First-principles data

MACE-MPA-0 (machine-learned potential) gives PbSc2B2S7 (R32) (remark: without LO-TO splitting) an ω_max(Γ) of 771 cm-1.

GGA-PBE gives ZrSiS (P4/nmm) (biaxial ε_∥ = +2.4%, (001) plane) (remark: without LO-TO splitting) an ω_max(Γ) of 335 cm-1. As measured, unstrained ZrSiS (tetragonal PbFCl-type, P4/nmm) has a highest zone-centre phonon of 347 cm⁻¹ (single crystal, 300 K, Raman spectroscopy).

GGA-PBEsol predicts that AlBN2 (P3m1) (-3% biaxial strain in the (0001) plane) (remark: without LO-TO splitting) has an ω_max(Γ) of 1165 cm-1.

GGA-PBE gives CuInSe2 (P3m1) (remark: without LO-TO splitting) an ω_max(Γ) of 211 cm-1. Measurements on CuInSe2 (I-42d) find a highest zone-centre phonon of 212 cm⁻¹ (unpolarised far-infrared reflectivity).

MACE-MPA-0 (machine-learned potential) gives ordered Fe2Ga0.5Al0.5B2 (Cmmm) (remark: without LO-TO splitting) an ω_max(Γ) of 879 cm-1.

Tersoff (force field) gives SiGe (Pmma) (-2.4% uniaxial strain along [001]) (remark: without LO-TO splitting) an ω_max(Γ) of 519 cm-1. In experiments on Si0.5Ge0.5 (diamond-type random alloy, Fd-3m), the highest zone-centre phonon is 490 cm⁻¹ (film, 300 K, Raman scattering).

BLYP gives CoRu (P6_3/mmc) (remark: without LO-TO splitting) an ω_max(Γ) of 227 cm-1.

GGA-PBE predicts that TaAs (P-6m2) (-3% biaxial strain in the (0001) plane) (remark: without LO-TO splitting) has an ω_max(Γ) of 241 cm-1. Experimentally, unstrained TaAs (non-centrosymmetric body-centred tetragonal, I41md) has a highest zone-centre phonon of 260.9 cm⁻¹ (single crystal, 300 K, polarized Raman scattering).

GGA-PBE predicts that CoAgZn2 (P4/mmm) (-1% biaxial strain in the (001) plane) (remark: without LO-TO splitting) has an ω_max(Γ) of 229 cm-1.

GGA-PBEsol predicts that Na2YSe2F (Cmmm) (remark: without LO-TO splitting) has an ω_max(Γ) of 386 cm-1.

PET-OMat-S (machine-learned potential) predicts that Pb6SSe2Te3 (P3m1) (remark: doubtful: it relaxed to a cell whose proportions differ from the given one's by over 8%; without LO-TO splitting) has an ω_max(Γ) of 188 cm-1.

DFT-LDA predicts that ordered Ti0.5Hf0.5O2 (F-43m) (lattice fixed to that of GeHfO4) (remark: without LO-TO splitting) has an ω_max(Γ) of 1101 cm-1.

GGA-PBEsol predicts that hexagonal close-packed Tl (biaxial ε_∥ = -1%, (0001) plane) (remark: doubtful: the k-mesh, or the interpolation on it, may be too coarse; without LO-TO splitting) has an ω_max(Γ) of 88 cm-1.

GGA-PBEsol predicts that ordered Ba0.5Sr0.5TiO3 (Cm) (biaxial ε_∥ = +3%, (001) plane) (remark: without LO-TO splitting) has an ω_max(Γ) of 740 cm-1.

PET-OMat-S (machine-learned potential) predicts that WGa2B2 (Imm2) (remark: without LO-TO splitting) has an ω_max(Γ) of 788 cm-1.

GFN1-xTB (tight binding) predicts that Ge3Si5 (Amm2) (+1.5% biaxial strain in the (001) plane) (remark: without LO-TO splitting) has an ω_max(Γ) of 423 cm-1.